First-principles data

- NpCuPO (P4/nmm): GGA-PBEsol a 3.711 Å, unit-cell parameter c 8.063 Å, ρ 10.40 g/cc, average distance from each atom to its closest neighbor 2.304 Å [experiment: a = 3.773, c = 8.189 Å (100 K, diffraction)]
- Pt5Au (#123): HSE electronic DOS in a window of about ±0.2 eV centered on the Fermi energy 0.657 states/eV per atom
- Ti2Nb3Ru5 (P4/mmm): GGA-PBEsol cell volume per atom 14.9 A^3/atom
- La2Ni3ZnSb4 (P-4m2): r²SCAN cell volume per atom 21.0 A^3/atom
- CoNiRu6 (#65), lattice parameters set to CoNiCu6 values: HSE electronic DOS in a window of about ±0.2 eV centered on the Fermi energy 0.620 states/eV per atom, spin polarization P close to the Fermi level -17.30 %, maximum site-projected spin moment 2.118 Bohr magnetons
- La2Rh3Zn (#166): r²SCAN bulk modulus B0 117 GPa
- Ta3MoC4 (I4/mmm): r2SCAN+SOC cell volume per atom 10.9 A^3/atom
- ordered Cd0.8Zn0.2S0.8Te0.2 (#44): WC electron effective mass 0.10 m0
- Mn4Fe3Al (#71): GGA-PBEsol (remark: doubtful) ΔHf -0.06 eV per atom
- Fe2Sn (#164), AFM stacking of FM (11-20) layers: GGA-PBEsol ρ 9.376 g/cc, average distance from each atom to its closest neighbor 2.526 Å
- Tl2MgBr2Cl2 (#139): PET-MAD-S 1.6 (machine-learned potential) shear modulus (VRH average) 9.27 GPa, Young's modulus E in the Hill approximation 24.77 GPa, C11 46.68 GPa, C12 17.25 GPa, C13 14.28 GPa, C33 43.13 GPa
- Y4O3 (I4/mmm): MACE-MPA-0 (machine-learned potential) shear modulus (VRH average) 54.99 GPa, Young's modulus E in the Hill approximation 142.2 GPa, C11 184.4 GPa, C12 83.73 GPa, C13 85.19 GPa, C33 155.4 GPa